h-BN (P63/mmc)
functional: r2SCAN+rVV10
volume per atom: 8.8 Å3/atom
measured: volume = 9.04 Å³/atom (diffraction)

Ni4BiSb3 (Pmm2)
functional: r²SCAN
volume per atom: 17.7 Å3/atom

Cl6CuK2Sc (R3, rhombohedral)
functional: rev-vdW-DF2
volume per atom: 25.8 Å3/atom

AcGaIrSn2 (P4/nmm, tetragonal)
functional: r²SCAN
volume per atom: 24.2 Å3/atom

MgPt8Ag (Pm)
functional: PBE
volume per atom: 15.8 Å3/atom

Li2BaCaH6 (Fm-3m)
functional: r²SCAN
volume per atom: 11.2 Å3/atom

Cu2Al2HTe4 (P1)
functional: r²SCAN
volume per atom: 25.7 Å3/atom

rhombohedral K2LiAlF6 (R-3m)
functional: r²SCAN
volume per atom: 12.4 Å3/atom
measured: volume = 12.56 Å³/atom (diffraction)

montroydite (HgO)
functional: r2SCAN+rVV10
volume per atom: 16.0 Å3/atom
measured: volume = 16.07 Å³/atom (diffraction)

P13Se11Zr12 (Pmm2, orthorhombic)
functional: r2SCAN+rVV10
volume per atom: 19.1 Å3/atom

Ag2O3Si (P212121, orthorhombic)
functional: r2SCAN+rVV10
volume per atom: 13.2 Å3/atom
measured: volume = 13.35 Å³/atom (diffraction)

F6MgPd (R-3, rhombohedral)
functional: r²SCAN
volume per atom: 12.0 Å3/atom
measured: volume = 12.06 Å³/atom (diffraction)